Calculated properties

## NaCl-type SrO, -1.2% (110) biaxial strain
DFT (LDA) results
calculated smallest direct gap: 3.193 eV
measured: SrO (Fm-3m): smallest direct gap 5.79 eV (at X, at an unstated temperature, by optical measurements, on a single crystal)

## ordered Sn0.125Si0.875 (I-42m)
DFT-PBEsol results
calculated smallest direct gap: 0.501 eV